compound & space group & system & theory & remark & result & experiment \\
\hline
ZrSe2 & P42/nmc & - & GGA-PBE & - & theoretical energy gap 0.44 eV & ZrSe2 (1T, P-3m1): band gap = 1.1 eV \\
MnZnTi2O6 & R3 & - & PET-OMat-S (machine-learned potential) & - & V/N 11.0 A^3/atom & - \\
Na2PdF6 & Fm-3m & - & SevenNet-0+D3(BJ) (machine-learned potential) & - & E_f -1.91 eV per atom & - \\
AgCd2AlS4 & Pmn21 & +3% biaxial strain parallel to (001), zero out-of-plane strain & HSE06@PBE & - & theoretical minimum vertical band gap 2.471 eV & - \\
HfSiC2 & R3m & +1.5% biaxial strain in the (0001) plane & GGA-PBE & - & a-axis lattice constant 3.360 Å; lattice constant c 16.66 Å; density ρ 7.055 g/cm^3; average nearest-neighbor distance 1.985 Å; shortest Hf–neighbor distance in the first coordination shell 2.120 Å; maximum first-shell bond length around hafnium 2.216 Å & - \\
Ni2GeSi & Pmn21 & uniaxially strained by +1% along [010] & PW91 & - & density of electronic states g(E) within roughly 0.2 eV on either side of the Fermi level 0.295 states/eV per atom & - \\
RbNaLi2Cl6 & Pmm2 & at 3 GPa & GGA-PBEsol & - & (V − V0)/V0 -11.56 % & - \\
Ti3VO8 & Cmmm & +2.4% biaxial strain parallel to (100) & MACE-MPA-0 (machine-learned potential) & - & strain energy 18.75 meV per atom; half-trace of the in-plane stress tensor (compression negative) 11.23 GPa & - \\
Ta2Si4C5 & R-3m & at a pressure of 3 GPa & rVV10 & - & (V − V0)/V0 -1.731 % & - \\
Li2CuO2 & C2/c & - & GGA-PBEsol & - & V/N 10.3 A^3/atom & Li2CuO2 (Immm): volume = 9.80 Å³/atom (diffraction) \\
ZnHfO3 & R3c & - & GGA-PBE & doubtful & hole effective mass (harmonic mean over directions) 2.963 m₀ & - \\
MgZn2S3 & P3m1 & - & DFT-LDA & without LO-TO splitting & highest phonon wavenumber at q = 0 (without LO–TO splitting) 391 cm-1 & - \\